Calculated properties

| Formula | Space group | Case | Functional | Average volume per atom [Å3/atom] | experimental value |
|---|---|---|---|---|---|
| orthorhombic GaIn4P4Sb | No. 44 | at 4.5 GPa | HSE06 hybrid DFT | 24.7 | - |
| orthorhombic HgSeSn | No. 67 | at 6 GPa | DFT (PBEsol) | 23.0 | - |
| orthorhombic SSeSr | No. 63 | - | PET-OMAD-S+D3(BJ) (machine-learned potential) | 24.5 | - |
| tetragonal Sc2Si | No. 129 | - | DFT (PBEsol) | 19.6 | - |
| orthorhombic GeRh4SiTi2 | No. 65 | +0.75% biaxial strain in the (001) plane | PET-OMat-S (machine-learned potential) | 14.3 | - |
| B2AsN | P-4m2 | +1% biaxial strain in the (001) plane | r2SCAN+D3(BJ)-ATM | 9.6 | - |
| cubic HfRh | No. 221 | - | HSE12s | 17.2 | volume = 16.80 Å³/atom (diffraction) |
| cubic CuGaMgRh | No. 216 | - | optB88-vdW | 14.4 | - |
| orthorhombic CoVZr | No. 74 | - | MACE-MPA-0 (machine-learned potential) | 15.1 | - |
| L10 FePt | - | at 12 GPa | DFT-LDA | 12.5 | FePt (P4/mmm) at ambient pressure: volume = 13.80 Å³/atom (diffraction) |
| monoclinic ordered PtSi0.25Ge0.75 | No. 6 | - | DFT (PBEsol) | 15.9 | - |
| monoclinic Ca5O6Sr | No. 12 | -0.5% biaxial strain in the (001) plane | rigid-ion Morse (force field) | 14.1 | - |
| zinc blende BeS | - | - | MACE-MPA-0 (machine-learned potential) | 14.4 | - |
| cubic CoGeMnZr | No. 216 | -1.5% biaxial strain in the (001) plane | SevenNet-0 (machine-learned potential) | 14.3 | - |
| triclinic BiF4O4P3 | No. 1 | - | r2SCAN+D3(BJ) | 15.4 | - |
| tetragonal AgAuCa2 | No. 123 | - | DFT-LDA | 22.1 | - |